Q: What does DFT-PBE give for CsRbLi₄Br₆ [C2/m]?
A: The mean first-shell distance ⟨R⟩ for the Br site is 2.712 angstrom.

Q: What does GFN1-xTB (tight binding) give for HfZr3Se8 [P-3m1] (+1.6% biaxial strain in the (0001) plane) (remark: doubtful: it relaxed to a cell whose proportions differ from the given one's by over 8%)?
A: The min. optical phonon freq. at Γ (imag. as negative) is 36.05 cm^-1.

Q: What does PW91 give for TaNb₃C₂N₂ [C2/m] ((100) biaxial strain, ε = +4.5%)?
A: The electronic density of states near the Fermi level (within about 0.2 eV) is 0.406 states/eV per atom.

Task: estimate the PBE+U result for Eu₂Ni₁₂Ga₅ [R3̄m].
Answer: mean atomic volume 14 Å^3/atom

Q: What does DFT-PBEsol give for fluorite-type CoSi₂ [Fm3̄m]?
A: The cell parameter a is 5.312 angstrom, the ρ is 5.100 g/cm³, the average distance from each atom to its closest neighbor is 2.300 angstrom, the minimum first-shell coordination distance d_min of Co is 2.300 angstrom and the longest Co bond length in the first coordination shell is 2.300 angstrom.
In experiments on it, a = 5.37 Å (CaF2 type) and the density is 4.92 g/cm³ (CaF2 type).

Task: estimate the PET-OMat-S (machine-learned potential) result for Na₂Co₃P₂Cl₂ [C2/c] (remark: without LO-TO splitting).
Answer: maximum zone-center phonon frequency (no LO-TO splitting) 439 cm^-1

Q: What does PET-OMat-S (machine-learned potential) give for ordered Hf₀.₇₅Zr₀.₂₅O₂ [P4̄m2] ((001) biaxial strain, ε = -2%)?
A: The total energy per atom referenced to zero strain is 16.30 meV per atom and the direction-averaged in-plane stress σ_ip (positive for tension) is -11.82 GPa.

Q: What does DFT-PBE give for ordered W₀.₅Mo₀.₅N [P3̄m1] (+2.25% [0001]/[11̄00] shear strain)?
A: The average distance from each atom to its closest neighbor is 2.165 angstrom, the minimum first-shell coordination distance d_min of W is 2.160 angstrom and the longest W bond length in the first coordination shell is 2.194 angstrom.

Q: What does PET-OMAD-S (machine-learned potential) give for Mo₆SbSe₈ [R3̄]?
A: The bulk modulus K is 68 GPa.

Task: estimate the DFT-PBEsol result for c-BP (remark: without LO-TO splitting).
Answer: maximum zone-center phonon frequency (no LO-TO splitting) 811 cm^-1
When it is measured, the highest zone-centre phonon is 794 cm⁻¹ (zinc blende, 300 K, Raman scattering).

Q: What does DFT-PBEsol give for MnIrSi [Pnma] (on the lattice of MnCoSi)?
A: The net spin moment is 0.7 μB/atom.

Task: estimate the DFT-PBE result for zircon (ZrSiO₄) (-4.5% [110] uniaxial strain).
Answer: mean strain normal to the load axis 1.637 %

Q: What does rigid-ion Morse (force field) give for BaCaTi₂O₆ [Amm2] (remark: doubtful: it relaxed to a cell whose proportions differ from the given one's by over 8%)?
A: The mean atomic volume is 12 Å^3/atom.

Task: estimate the r2SCAN+rVV10 result for Ga₂AlAs₂Sb [P3m1].
Answer: Hill shear modulus 39.21 GPa, VRH-averaged elastic modulus E 98.44 GPa, elastic stiffness coefficient c11 123.2 GPa, elastic stiffness coefficient c12 41.42 GPa, elastic stiffness coefficient c13 32.74 GPa and elastic stiffness coefficient c33 144.1 GPa

Task: estimate the DFT-r2SCAN result for TaTi₄C₅ [I4/mmm] ((100) plane strained biaxially by +1.6%, remaining dimensions unchanged).
Answer: electronic density of states near the Fermi level (within about 0.2 eV) 0.204 states/eV per atom

Task: estimate the revTPSS result for HfGeSi₂O₈ [P3m1].
Answer: average electron effective mass 0.63 m0

Q: What does Stillinger-Weber (force field) give for ordered Hg₀.₅Zn₀.₅Te [P4̄m2]?
A: The elastic stiffness coefficient c44 is 18.10 GPa, the Poisson's ratio (Voigt–Reuss–Hill average) is 0.342, the isotropic aggregate V_P is 3.147 km/s, the S-wave velocity of the polycrystalline material is 1.542 km/s and the Debye characteristic temperature from elastic data is 164.3 K.

Task: estimate the DFT-PBEsol result for ordered Mg₀.₅Cd₀.₅Te [R3m] ((0001) biaxial strain, ε = +0.75%).
Answer: ε_zz (z normal to the (0001) plane) -0.644 %

Q: What does DFT-PBEsol give for MoN [P6₃/mmc] (-0.8% [0001] uniaxial strain)?
A: The electronic density of states near the Fermi level (within about 0.2 eV) is 0.377 states/eV per atom, the total energy per atom referenced to zero strain is 1.561 meV per atom and the uniaxial stress σ (positive in tension) is -5.929 GPa.

Task: estimate the DFT-PBE result for Zn₃Ge₂ [P4/mbm] (at a pressure of 16 GPa).
Answer: mean atomic volume 15 Å^3/atom

Task: estimate the DFT-PBEsol result for HfRuWN₃ [I4mm].
Answer: computed E_gap 0.0 eV

Q: What does PBE+D3(BJ) give for ordered InSe₀.₇₅S₀.₂₅ [Pm]?
A: The average electron effective mass is 0.08 m0.

Q: What does DFT-PBE give for Fe₂CoPd [P4/mmm]?
A: The net spin moment is 1.9 μB/atom.

Q: What does DFT-PBEsol give for GeSb2Te4 [I-4m2] (at 1.5 GPa)?
A: The mean atomic volume is 30 Å^3/atom.